Crystal & Space group & System & Theory & Result & observed \\
\hline
Mn2CoSn & F-43m & P = 10 GPa & PET-OMat-S (machine-learned potential) & mean atomic volume 12.8 Å³ per atom & - \\
AgAlSiSe4 & I-4 & - & DSH+SOC & calculated energy band gap 3.35 eV & - \\
Cu3SbSe4 & I-42m & -1% uniaxial strain along [001] & AM05 & mean atomic volume 22.7 Å³ per atom & unstrained Cu3SbSe4 (I-42m): volume 22.59 Å³/atom (diffraction) \\
ZrZnPbAl & Pmmm & - & MS-B86bl & mean atomic volume 19.6 Å³ per atom & - \\
In2Ge2O7 & Fd-3m & - & SevenNet-0 (machine-learned potential) & mean atomic volume 10.9 Å³ per atom & In2Ge2O7 (C2/m): volume 12.73 Å³/atom (300 K, diffraction) \\
TiPt3Zn2 & P4/mmm & - & DFT-r2SCAN & mean atomic volume 14.6 Å³ per atom & - \\
V2Co4PtGeSi4 & I4mm & P = 7.5 GPa & PBEsol+DMFT & largest persistent d-electron local moment in the paramagnet 0.364 μ_B; largest instantaneous d-electron local moment 1.860 μ_B; quasiparticle mass renormalisation 1.395 & - \\
Y3Sc3AsSe5 & Cm & - & PET-MAD-S 1.6 (machine-learned potential) & E_form -1.90 eV/atom & - \\